First-principles data

GeS2 (P42/nmc) | r2SCAN+D3(BJ) | ρ: 3.425 g cm⁻³ | avg. NN distance rNN: 2.233 angstrom | a-axis length: 3.473 angstrom | cell length c: 10.99 angstrom | minimum pair distance r_min around Ge sites: 2.233 angstrom [lab value: a = 3.469, c = 10.975 Å (powder, Rietveld refinement); GeS2 (orthorhombic, Fdd2): density 2.94 g/cm³ (287 K)]
PoTe3Cl4 (Cm, no. 8) | r2SCAN+D3(BJ) | ρ: 5.104 g cm⁻³ | avg. NN distance rNN: 2.678 angstrom | a-axis length: 13.52 angstrom | lattice constant b: 4.100 angstrom | cell length c: 10.67 angstrom | β (conventional cell): 126.2 °
HfTiMnAu (P4mm) | DFT-r2SCAN | ρ: 12.28 g cm⁻³ | avg. NN distance rNN: 2.663 angstrom | a-axis length: 3.090 angstrom | cell length c: 6.776 angstrom | mean distance d_avg of the 14 nearest atoms from the Au site: 3.027 angstrom
LiGaSSe (R3m, no. 160) | r2SCAN+D3(BJ) | ρ: 4.062 g cm⁻³ | avg. NN distance rNN: 2.453 angstrom | a-axis length: 3.591 angstrom | cell length c: 41.22 angstrom | mean distance d_avg of the 4 nearest atoms from the Li site: 2.457 angstrom
NbTa2C2 (R-3m, no. 166) | DFT-r2SCAN | ρ: 12.42 g cm⁻³ | avg. NN distance rNN: 2.184 angstrom | a-axis length: 3.146 angstrom | cell length c: 22.41 angstrom | mean distance d_avg of the 3 nearest atoms from the Ta site: 2.166 angstrom
Y3PdCd2 (P4/mmm, no. 123) | DFT-r2SCAN | ρ: 6.782 g cm⁻³ | avg. NN distance rNN: 3.130 angstrom | a-axis length: 3.628 angstrom | cell length c: 11.12 angstrom | mean distance d_avg of the 14 nearest atoms from the Cd site: 3.410 angstrom
CsKS2 (Imm2, no. 44) | DFT-HSE06 | ρ: 2.498 g cm⁻³ | avg. NN distance rNN: 2.716 angstrom | a-axis length: 4.990 angstrom | lattice constant b: 7.192 angstrom | cell length c: 8.747 angstrom | mean distance d_avg of the 6 nearest atoms from the K site: 3.375 angstrom
Li2TlGaTe4 (I-4, no. 82) | DFT-r2SCAN | ρ: 5.138 g cm⁻³ | avg. NN distance rNN: 2.695 angstrom | a-axis length: 6.441 angstrom | cell length c: 12.44 angstrom | mean distance d_avg of the 4 nearest atoms from the Te site: 2.760 angstrom
Al2Y (I4/mmm) | DFT-r2SCAN | ρ: 3.776 g cm⁻³ | avg. NN distance rNN: 2.884 angstrom | a-axis length: 3.352 angstrom | cell length c: 11.18 angstrom | mean distance d_avg of the 12 nearest atoms from the Al site: 3.088 angstrom [lab value: Al2Y (Fd-3m): density 3.933 g/cm³ (X-ray density)]
AgGaGeSe4 (I-4, no. 82) | DFT-r2SCAN | ρ: 5.266 g cm⁻³ | avg. NN distance rNN: 2.426 angstrom | a-axis length: 5.834 angstrom | cell length c: 10.49 angstrom | mean distance d_avg of the 4 nearest atoms from the Ge site: 2.381 angstrom [lab value: AgGaGeSe4 (tetragonal, I-42d): density 5.389 g/cm³ (calculated from X-ray cell)]
Sn3SeS (Cmcm) | DFT-r2SCAN | ρ: 5.763 g cm⁻³ | avg. NN distance rNN: 2.808 angstrom | a-axis length: 5.751 angstrom | lattice constant b: 16.35 angstrom | cell length c: 5.725 angstrom | mean first-shell distance at the Sn site: 3.268 angstrom
NaBaTi2O6 (P4/mmm) | DFT-r2SCAN | ρ: 4.803 g cm⁻³ | avg. NN distance rNN: 2.128 angstrom | a-axis length: 5.555 angstrom | cell length c: 3.945 angstrom | mean distance d_avg of the 6 nearest atoms from the Ti site: 1.967 angstrom